Calculated properties

When Y4N2Br5Cl (Cm) is calculated with DFT-r2SCAN, the static k value is 8.1. We ran r²SCAN+D3(BJ) on YNaSTe (Cmmm) and found that its average electronic part of the relative permittivity is 6.467 and its long-wavelength refractive index n∞ averaged over polarisation directions is 2.543. When RhSn2 (Fm-3m) ((001) plane strained biaxially by -2%) is calculated with HISS, the V/N is 20.4 Å^3/atom. As measured, unstrained RhSn2 (I4/mcm) has a volume of 19.25 Å³/atom (diffraction). We ran DFT-PBEsol on LiIrSSe (R3m) (remark: without LO-TO splitting) and found that its maximum zone-center phonon frequency (no LO-TO splitting) is 546 cm-1. We ran DFT-PBEsol on Ag7Sn (Fm-3m) ((111) plane strained biaxially by +1.5%) and found that its lowest Γ-point phonon frequency excluding acoustic modes (imaginary reported as negative) is 60.10 cm-1. When HfTiSe2Te2 (P3m1) ((0001) plane strained biaxially by +1%) is calculated with optB88-vdW, the density of electronic states g(E) within roughly 0.2 eV on either side of the Fermi level is 0.296 states/eV per atom, the E(ε) − E(0) is 1.517 meV atom⁻¹ and the average of the two in-plane principal stresses (tension taken as positive) is 1.030 GPa. We ran DFT-HSE06 on Ba2HfS2Te2 (I4/mmm) (remark: doubtful: it includes the strain energy of another functional's geometry) and found that its E_f is -1.94 eV atom⁻¹. When PtCo3Si4 (R3) is calculated with DFT-r2SCAN, the V/N is 11.5 Å^3/atom. We ran DFT-r2SCAN on ZrRuAg2 (P4/mmm) and found that its V/N is 16.9 Å^3/atom. We ran MS1 on Na4Cu2PSb (Amm2) (remark: doubtful) and found that its hole effective mass (harmonic mean over directions) is 0.592 m_0. When VPSe (Immm) is calculated with SevenNet-0 (machine-learned potential), the Voigt–Reuss–Hill shear modulus is 38.53 GPa, the VRH Young's modulus is 103.9 GPa, the Poisson's ratio νH in the Hill approximation is 0.348, the polycrystalline longitudinal sound velocity is 5.331 km s⁻¹, the polycrystalline transverse sound velocity is 2.574 km s⁻¹ and the elastic-constant Debye temperature TD is 346.9 K. We ran DFT-HSE06 on Zr3TaSi4 (Pm) and found that its density of electronic states g(E) within roughly 0.2 eV on either side of the Fermi level is 0.350 states/eV per atom. When ZrSiO4 (I-4m2) is calculated with rMS-RPBEl, the E_f is -2.95 eV atom⁻¹. When ZrSiO4 (phase not stated) is measured, the formation enthalpy is -2036 kJ/mol (298 K). When rhombohedral tungsten(IV) sulfide (uniaxial strain ε = +1.2% along [1-100]) is calculated with DD-RSH-CAM, the calculated minimum direct band gap is 2.288 eV. Experimentally, unstrained WS2 (3R, R3m) has a smallest direct gap of 2.06 eV (77 K, A exciton transition energy, exciton binding not added). We ran DFT-r2SCAN on Al4PAsSb2 (Amm2) (at the lattice parameters of Ga4PAsSb2) and found that its calculated band gap Eg is 1.01 eV. When caesium iodate (CsIO3) (R3m) is calculated with SevenNet-0+D3(BJ) (machine-learned potential), the E_f is -1.18 eV atom⁻¹. When CsIO3 (phase not stated) is measured, the formation enthalpy is -526.3 kJ/mol, or -1.091 eV/atom (298 K).